{"formula": "rhombohedral LuInSe2", "sg": "R-3m", "xc": "GGA-PBEsol", "remark": "doubtful", "orientationally averaged electronic relative permittivity ε_r,∞": 10.27, "orientation-averaged phonon thermal conductivity at 300 K [W/(m·K)]": 1.278, "basal-plane (⊥ c) lattice thermal conductivity at T = 300 K [W/(m·K)]": 1.421, "c-axis phonon thermal conductivity κ_ph at T = 300 K [W/(m·K)]": 0.993, "directionally averaged lattice thermal conductivity at 300 K without isotope scattering [W/(m·K)]": 1.292, "long-wavelength refractive index n_∞ averaged over polarisation directions": 3.205}
{"formula": "CdGa2Te4", "sg": "P-42m", "xc": "HLE16", "remark": "doubtful", "orientationally averaged electronic relative permittivity ε_r,∞": 7.234, "long-wavelength refractive index n_∞ averaged over polarisation directions": 2.690, "observed": "CdGa2Te4 (I-4): refractive index 3 (spectroscopic ellipsometry)"}
{"formula": "monoclinic ordered NaAlS1.5Te0.5", "sg": "C2", "xc": "r2SCAN meta-GGA", "orientationally averaged electronic relative permittivity ε_r,∞": 4.173, "long-wavelength refractive index n_∞ averaged over polarisation directions": 2.043}
{"formula": "monoclinic ordered Ca2SiSe3.5S0.5", "sg": "Pm", "xc": "r2SCAN+D4", "orientationally averaged electronic relative permittivity ε_r,∞": 5.364, "long-wavelength refractive index n_∞ averaged over polarisation directions": 2.316}
{"formula": "cubic Zn2SiS4", "sg": "Fd-3m", "xc": "r2SCAN meta-GGA", "remark": "doubtful", "orientationally averaged electronic relative permittivity ε_r,∞": 7.231, "long-wavelength refractive index n_∞ averaged over polarisation directions": 2.689}
{"formula": "tetragonal Ga4Al2P3As3", "sg": "P-4m2", "case": "[100] axis strained by +4.5%, remaining dimensions unchanged", "xc": "GGA-PBEsol", "remark": "doubtful", "orientationally averaged electronic relative permittivity ε_r,∞": 11.47, "long-wavelength refractive index n_∞ averaged over polarisation directions": 3.387}
{"formula": "K2AgSbO4", "sg": "I-4", "case": "-1% biaxial strain in the (001) plane", "xc": "r2SCAN meta-GGA", "remark": "doubtful", "orientationally averaged electronic relative permittivity ε_r,∞": 3.314, "long-wavelength refractive index n_∞ averaged over polarisation directions": 1.820}
{"formula": "monoclinic CdMgZnSSe2", "sg": "Cc", "xc": "GGA-PBEsol", "orientationally averaged electronic relative permittivity ε_r,∞": 6.062, "long-wavelength refractive index n_∞ averaged over polarisation directions": 2.462}
{"formula": "trigonal CsPbBiI6", "sg": "P312", "xc": "r2SCAN meta-GGA", "orientationally averaged electronic relative permittivity ε_r,∞": 3.953, "long-wavelength refractive index n_∞ averaged over polarisation directions": 1.988, "birefringence (n_e − n_o)": -0.269}
{"formula": "monoclinic AgBSe2", "sg": "C2/c", "xc": "GGA-PBEsol", "orientationally averaged electronic relative permittivity ε_r,∞": 8.194, "long-wavelength refractive index n_∞ averaged over polarisation directions": 2.862}
{"formula": "rhombohedral LiScSn2O6", "sg": "R3", "xc": "GGA-PBEsol", "orientationally averaged electronic relative permittivity ε_r,∞": 4.497, "long-wavelength refractive index n_∞ averaged over polarisation directions": 2.121, "birefringence (n_e − n_o)": -0.041}
{"formula": "orthorhombic ordered Ba0.5Ca0.5PdO3", "sg": "Amm2", "xc": "GGA-PBEsol", "remark": "doubtful", "orientationally averaged electronic relative permittivity ε_r,∞": 11.30, "long-wavelength refractive index n_∞ averaged over polarisation directions": 3.361}
{"formula": "Zn2HfSnO6", "sg": "R3", "xc": "r2SCAN meta-GGA", "orientationally averaged electronic relative permittivity ε_r,∞": 4.304, "long-wavelength refractive index n_∞ averaged over polarisation directions": 2.075, "birefringence (n_e − n_o)": -0.106}
{"formula": "orthorhombic lanthanum orthotantalate", "case": "uniaxial strain ε = -1% along [010]", "xc": "r2SCAN+D3(BJ)", "orientationally averaged electronic relative permittivity ε_r,∞": 4.700, "long-wavelength refractive index n_∞ averaged over polarisation directions": 2.168, "observed": "unstrained LaTaO4 (monoclinic P21/c): electronic permittivity 4.63 (ceramic, 300 K, infrared reflectivity fit)"}
{"formula": "rhombohedral strontium hafnium oxide (SrHfO3)", "sg": "R-3", "xc": "r2SCAN+D3(BJ)", "orientationally averaged electronic relative permittivity ε_r,∞": 3.629, "long-wavelength refractive index n_∞ averaged over polarisation directions": 1.905, "birefringence (n_e − n_o)": -0.089}
{"formula": "ilmenite cadmium metastannate", "case": "(10-10) in-plane biaxial strain of -2.4%", "xc": "GGA-PBEsol", "remark": "doubtful", "orientationally averaged electronic relative permittivity ε_r,∞": 4.961, "long-wavelength refractive index n_∞ averaged over polarisation directions": 2.227}
{"formula": "monoclinic Li2LaYTe4", "sg": "P2/m", "xc": "r2SCAN meta-GGA", "orientationally averaged electronic relative permittivity ε_r,∞": 7.251, "long-wavelength refractive index n_∞ averaged over polarisation directions": 2.693}
{"formula": "tetragonal Ba2GaO3Br", "sg": "P4/nmm", "case": "at the lattice parameters of Ba2InO3Br", "xc": "GAM", "orientationally averaged electronic relative permittivity ε_r,∞": 4.375, "long-wavelength refractive index n_∞ averaged over polarisation directions": 2.092, "birefringence (n_e − n_o)": -0.114}
{"formula": "tetragonal ordered Na0.5Li0.5InO2", "sg": "I-4", "xc": "GGA-PBEsol", "orientationally averaged electronic relative permittivity ε_r,∞": 3.966, "long-wavelength refractive index n_∞ averaged over polarisation directions": 1.992, "birefringence (n_e − n_o)": 0.075}
{"formula": "rhombohedral NbSe2H", "sg": "R3m", "xc": "SOGGA", "orientationally averaged electronic relative permittivity ε_r,∞": 11.69, "long-wavelength refractive index n_∞ averaged over polarisation directions": 3.418}
{"formula": "MgCdZnSe3", "sg": "Cm", "xc": "GGA-PBEsol", "remark": "doubtful", "orientationally averaged electronic relative permittivity ε_r,∞": 6.445, "long-wavelength refractive index n_∞ averaged over polarisation directions": 2.539}
{"formula": "CaTiO3", "sg": "R-3", "xc": "GGA-PBEsol", "orientationally averaged electronic relative permittivity ε_r,∞": 4.744, "long-wavelength refractive index n_∞ averaged over polarisation directions": 2.178, "birefringence (n_e − n_o)": -0.241, "observed": "CaTiO3 (Pnma): electronic permittivity 6 (from n squared); CaTiO3 (perovskite, Pnma): refractive index 2.3, size of the birefringence 0.017 (at 589 nm)"}
{"formula": "tetragonal K2PdH2", "sg": "I4/mmm", "xc": "GGA-PBEsol", "remark": "doubtful", "orientationally averaged electronic relative permittivity ε_r,∞": 5.952, "long-wavelength refractive index n_∞ averaged over polarisation directions": 2.440}
{"formula": "Fr6Te2SeS", "sg": "P3", "xc": "r2SCAN meta-GGA", "orientationally averaged electronic relative permittivity ε_r,∞": 3.923, "long-wavelength refractive index n_∞ averaged over polarisation directions": 1.981}